Mo2NbSiC4 [P3m1], P3m1 chemical order, 30% hetero-pairs
functional: PET-OMat-S (machine-learned potential)
θ_D from elastic constants: 406.8 K

Co4N [Pm-3m], at 16 GPa
functional: r²SCAN
cell volume per atom: 10 Å3/atom

C8H8O2Se2 [P-1]
functional: HSE06+D3
average electron effective mass: 3.47 m0

MnCa2I6 [P-31m], under 1 GPa
functional: PBEsol+DMFT
maximum dynamically screened moment of a d shell in the paramagnetic state: 4.865 μB
largest equal-time local magnetic moment of any d shell: 4.879 μB

Ti3Ni4 [I4/mmm]
functional: PET-OMat-S (machine-learned potential)
bulk modulus: 152 GPa

ZrMoSe4 [P2/m]
functional: HSE
remark: doubtful: it includes the strain energy of another functional's geometry
formation energy: -0.9 eV/atom

PbCoFe14 [Cmmm]
functional: optPBE-vdW
net magnetic moment μ: 2.1 Bohr magnetons per atom

ordered Mg0.5Hg0.5S0.75Te0.25 [Pmmm]
functional: r²SCAN
formation energy: -0.7 eV/atom

TaTlF6 [R-3m]
functional: r²SCAN
cell volume per atom: 17 Å3/atom

Ni4CoMn [Pmmm]
functional: LDA
net magnetic moment μ: 0.8 Bohr magnetons per atom

SnTe3 [P4/nmm], P21/m starting geometry
functional: HSE
remark: doubtful: it includes the strain energy of another functional's geometry
ΔE relative to P4/nmm: 0.03 meV per atom

Ti4O5 [I4/m]
functional: r²SCAN
a-axis length: 6.596 Å
lattice constant c: 4.143 Å
ρ: 5.001 g/cm³
mean NN distance: 2.034 Å
shortest Ti–neighbor distance in the first coordination shell: 2.002 Å
maximum first-shell bond length around titanium: 2.132 Å
expt.: a = 6.632, c = 4.156 Å (tetragonal, phase stable below 720 C, X-ray diffraction)

Rb2InGaAs2O [Cm], at 4 GPa
functional: r²SCAN-L
average electron effective mass: 0.31 m0

Au3AsS4 [I-42m]
functional: r²SCAN
formation energy: 0.1 eV/atom

ordered Sn0.875Si0.125 [Cm]
functional: GGA-PBEsol
electronic density of states near the Fermi level (within about 0.2 eV): 0.074 states/eV per atom

GaMn2Ta [P4/mmm], +1.2% (001) biaxial strain
functional: PET-OMat-S (machine-learned potential)
strain energy per atom: 3.116 meV per atom
average in-plane stress (tensile positive): 2.953 GPa

CuAu3 [P6_3/mmc]
functional: HSE
cell volume per atom: 16 Å3/atom
expt.: CuAu3 (Pm-3m): volume 17.07 Å³/atom (diffraction)

Li6Si [R-3m]
functional: SevenNet-l3i5 (machine-learned potential)
cell volume per atom: 17 Å3/atom

Cu5Co [P2/m]
functional: r²SCAN
remark: doubtful: it includes the strain energy of another functional's geometry
formation energy: 0.1 eV/atom

TaHfSe4 [P-3m1], keeping the TaPtSe4 lattice
functional: r²SCAN+D3(BJ)
mean NN distance: 2.615 Å
⟨d_NN⟩ (Hf site, 6-fold coordination): 2.626 Å

PtCo3Fe3Mn [Pmm2]
functional: r²SCAN
electronic density of states near the Fermi level (within about 0.2 eV): 0.550 states/eV per atom
spin polarization near E_F: -52.00 %
largest single-site spin moment (m_max): 3.439 μB

GaCoSc2Ge [C2/m], uniaxial [100] strain of -1.5%
functional: r²SCAN
cell volume per atom: 17 Å3/atom

VTi4Se8 [C2/m]
functional: GGA-PBEsol
ρ: 5.722 g/cm³
mean NN distance: 2.504 Å
a-axis length: 11.89 Å
cell parameter along the b axis: 7.026 Å
lattice constant c: 8.458 Å
cell angle beta (conventional cell): 134.1 deg

antiperovskite Sr3GeO [Pnma]
functional: GGA-PBEsol
cell volume per atom: 25 Å3/atom
expt.: volume 25.73 Å³/atom (diffraction)